DFT results

* Ti3VMoN5 (space group R3m): HSEsol computed energy gap 0.00 eV
* In2Ga3AlAs6 (space group C222, no. 21), -1.5% biaxial strain in the (001) plane: evGW0@PBEsol computed energy gap 1.09 eV
* NiAl4 (space group P3121, no. 152): DFT-HSE06 computed energy gap 0.00 eV
* Cs2BeSi (space group Cmcm, no. 63): DFT-HSE06 computed energy gap 1.13 eV
* Sr3V2O8 (space group C2, no. 5): DFT-HSE06 computed energy gap 5.25 eV [experiment: Sr3V2O8 (R-3m): band gap 3.45 eV (powder, 295 K, UV-visible diffuse reflectance)]
* TaNi7 (space group P-6m2, no. 187): PBEsol+SOC computed energy gap 0.00 eV
* CsLiOsO4 (space group I-4, no. 82): DFT-r2SCAN computed energy gap 1.03 eV
* W3NbSe8 (space group P-6m2, no. 187): rev-vdW-DF2 computed energy gap 0.00 eV
* ZrTiPd2Si2 (space group R3m, no. 160), +2.4% biaxial strain in the (11-20) plane: DFT-HSE06 computed energy gap 0.82 eV
* BaGa2Te4 (space group Cccm): DFT-PBEsol computed energy gap 0.34 eV
* Sc2Se3 (space group Fddd, no. 70), +3% uniaxial strain along [001]: DFT-HSE06 computed energy gap 1.42 eV [experiment: unstrained Sc2Se3 (Fddd): band gap 2.13 eV]
* Li2YbLuF8 (space group I-4, no. 82): TASK (remark: 4f levels left out) computed energy gap 10.42 eV
* In2GeF6 (space group C2/m, no. 12), on the lattice of In2TiF6: DFT-HSE06 computed energy gap 3.14 eV
* BeZn2Se2Te (space group P3m1, no. 156), +2.25% biaxial strain in the (10-10) plane: DD-r²SCANH computed energy gap 1.57 eV
* C6H6O4 (space group P21, no. 4), at 4 GPa: HSE06+D3 computed energy gap 4.44 eV
* Zr2Ti3Ge4 (space group P21/c, no. 14), +1.6% biaxial strain in the (001) plane: DFT-PBEsol computed energy gap 0.00 eV